Calculated properties

We ran MACE-MPA-0 (machine-learned potential) on SnSiGe2 [R3m] and found that its V/N is 25.3 Å3/atom.
When Ta2W2Mo [Fmm2] (uniaxially strained by -2.4% along [001]) is calculated with PBEsol, the V/N is 16.2 Å3/atom.
We ran PET-OMat-S (machine-learned potential) on TaTiO4 [Cmmm] and found that its V/N is 11.5 Å3/atom.
We ran r2SCAN on SiGe5N8 [Cc] (remark: doubtful) and found that its harmonic mean of the directional hole effective masses is 1.502 m_0.
When Ti2Ag [I4/mmm] is calculated with EAM (force field), the V/N is 17.9 Å3/atom.
We ran PBEsol on rock-salt lanthanum monosulphide [Fm-3m] and found that its V/N is 24.5 Å3/atom. Experimentally, it has a volume of 25.08 Å³/atom (diffraction).
When SrPbZrSnO6 [Pm] is calculated with SevenNet-l3i5 (machine-learned potential), the lowest optical phonon frequency at Γ (imaginary shown as negative) is 44.91 1/cm.
When InAl5P6 [Cm] is calculated with GFN1-xTB (tight binding) (remark: without LO-TO splitting), the maximum zone-center phonon frequency (no LO-TO splitting) is 389 1/cm.
When ScInGaN3 [P3m1] is calculated with PBEsol, the harmonic mean of the directional hole effective masses is 0.672 m_0, the GH is 104.8 GPa, the VRH-averaged elastic modulus E is 268.3 GPa, the elastic tensor component C11 is 374.3 GPa and the elastic tensor component C12 is 140.5 GPa.
When β-cristobalite silicon dioxide [I-42d] is calculated with PBE, the calculated minimum direct band gap is 5.711 eV. In the lab, SiO2 (P42/mnm) shows an optical gap of 8.75 eV (single crystal, 290 K, optical absorption threshold).
We ran revPBE on cubic perovskite ScLaO3 [Pm-3m] (on the lattice of ScInO3) and found that its GH is 88.58 GPa, its VRH-averaged elastic modulus E is 221.8 GPa, its elastic tensor component C11 is 307.5 GPa, its elastic tensor component C12 is 69.68 GPa and its elastic tensor component C44 is 72.62 GPa.
We ran PBE+SOC on Heusler Ni2ZnGe (P = 6 GPa) and found that its calculated Eg is 0.00 eV.
We ran revTPSS on SrPd2As2 [I4/mmm] (ε_biax = +1% in the (001) plane) (remark: doubtful: the k-mesh, or the interpolation on it, may be too coarse) and found that its mean density of states in a window of roughly ±0.2 eV centred on EF is 0.393 states/eV per atom.
We ran PBE on In2AlGaMg2O8 [Pm] ([001] axis strained by +3%, remaining dimensions unchanged) (remark: doubtful) and found that its harmonic mean of the directional hole effective masses is 2.646 m_0.
We ran HSE06@PBE on clinoenstatite-type magnesium metagermanate (P = 6 GPa) and found that its calculated minimum direct band gap is 4.481 eV. Experiment gives MgGeO3 (Pbca) at ambient pressure an optical gap of 5.68 eV (polycrystal, 295 K, diffuse reflectance).
When rhombohedral iron trifluoride [R-3c] (sheared by +1.12% between the [11-20] and [1-100] axes) is calculated with PBEsol, the maximum atom-resolved spin moment is 4.004 μB, the energy relative to the unstrained structure is 0.175 meV per atom and the shearing stress is 0.454 GPa. As measured, unstrained FeF3 (rhombohedral, R-3c) has an ordered moment of 4.45 μB (for Fe, neutron diffraction).
We ran rev-vdW-DF2 on HfO2 [P-3m1] and found that its GH is 51.29 GPa, its VRH-averaged elastic modulus E is 126.3 GPa, its elastic tensor component C11 is 381.1 GPa, its elastic tensor component C12 is 84.71 GPa and its elastic tensor component C13 is 14.02 GPa. Experimentally, HfO2 (P21/c) has a shear modulus of 109.2 GPa (powder, sonic resonance at room temperature). Experimentally, HfO2 (phase not stated) has a Young's modulus of 220 GPa.
When V6CN5 [P2/m] is calculated with SCAN, the mean density of states in a window of roughly ±0.4 eV centred on EF is 0.753 states/eV per atom.
When Pt3Se4Te2 [C2/m] (P = 1.5 GPa) is calculated with PBE, the maximum distance from Pt to its first-shell neighbors is 2.672 angstrom and the volumetric change is -4.864 %.
We ran PBEsol on PbCdSSe [R3m] and found that its V/N is 23.9 Å3/atom.
We ran PBE on hafnium titanate (HfTiO4) [Pmma] (ordered Pmma structure with 0% unlike-atom pairs) (remark: doubtful: it includes the strain energy of another functional's geometry) and found that its energy per atom referenced to the Pmn21 atomic arrangement is -4.578 meV per atom.
When hafnium zirconate (HfZrO4) [P4/mmm] is calculated with LDA, the total (electronic + ionic) dielectric constant is 35.5. In experiments on Hf0.5Zr0.5O2 (alloy, Pca21), the static permittivity is 36 (10 nm film, 1 kHz, zero bias, oxygen-rich (10 s ozone dose), ferroelectric, small-signal capacitance).
When BaCaFeNbO6 [F-43m] is calculated with LAK (remark: not the ground state), the calculated Eg is 1.35 eV.
When VNbO4 [Pmma] is calculated with r2SCAN+D3(BJ)-ATM, the mean density of states in a window of roughly ±0.4 eV centred on EF is 0.330 states/eV per atom, the degree of spin polarisation around EF is 59.81 % and the maximum atom-resolved spin moment is 1.156 μB.